Computed values

According to SevenNet-0 (machine-learned potential), MgKAsO4 in I-4 has a Voigt–Reuss–Hill shear modulus of 14.64 GPa, a VRH Young's modulus of 38.98 GPa, a C11 of 68.62 GPa, a C12 of 22.65 GPa, a C13 of 29.62 GPa and a C33 of 48.46 GPa. At the HSE06@PBE level, SrBaNH in Cm (-1% (010) biaxial strain) shows a theoretical Eg of 2.87 eV. At the LDA level, CuPtBa2Sb2 in P-6m2 (-1.5% (0001) biaxial strain) shows a mean density of states in a window of roughly ±0.2 eV centred on EF of 0.403 states/eV per atom. At the GGA-PBEsol level, LaOs4As12 in Im-3 (-0.8% uniaxial strain along [111]) shows an atomic volume of 18.3 Å^3/atom. At the PET-MAD-S 1.6+D3(BJ) (machine-learned potential) level, ordered Ca0.5Sr0.5S0.5Te0.5 in R3m shows an atomic volume of 29.2 Å^3/atom. According to GGA-PBEsol, NiCd2O3 in P-3m1 (FM configuration) has a net magnetic moment μ of 0.33 μB per atom. At the GGA-PBEsol level, SrCu6F8 in R-3 (+0.75% biaxial strain in the (0001) plane) (remark: doubtful) shows a reciprocal of the direction-averaged inverse hole effective mass of 5.272 m_0. At the r²SCAN level, D019 Ir3W shows an atomic volume of 14.5 Å^3/atom. As measured, it has a volume of 14.35 Å³/atom (diffraction). At the GGA-PBEsol level, Mg4CuGa in I422 (+1.6% biaxial strain in the (110) plane) (remark: doubtful) shows an E_strain of 2.772 meV per atom. At the PBE0 level, CdRb2Si in Cmcm shows a theoretical Eg of 1.24 eV. According to rSCAN, ordered GaP0.6As0.4 in C2 (biaxially strained by -3% in the (010) plane, cell otherwise fixed) has a CBM effective mass of 0.30 m_0. According to PET-MAD-S 1.6 (machine-learned potential), Chevrel-phase Mo3Te4 (-1.6% (11-20) biaxial strain) has an atomic volume of 25.9 Å^3/atom. Experiment gives unstrained Mo3Te4 (R-3) a volume of 24.94 Å³/atom (293 K, diffraction). At the mBEEF level, Ga2Ru3Mo3 in R3m (+1% (0001) biaxial strain) shows a mean density of states in a window of roughly ±0.2 eV centred on EF of 0.295 states/eV per atom. At the GGA-PBEsol level, KAlO2 in P63/mmc shows a ΔHf of -2.44 eV/atom. When KAlO2 (Pbca) is measured, the formation enthalpy is -1141 kJ/mol (298 K). According to GGA-PBEsol, ordered In0.6Al0.4Sb0.6As0.4 in Cm (-1% (001) biaxial strain) has an E_strain of 1.633 meV per atom and an average in-plane stress (σxx + σyy)/2 (tensile > 0) of -0.887 GPa. At the PBEsol+DMFT level, PdNbSi in Pnma shows a maximum PM-phase persistent d-shell moment of 0.074 μB, a largest instantaneous d-shell moment m_inst of 1.743 μB and a mass enhancement m*/m of 1.101.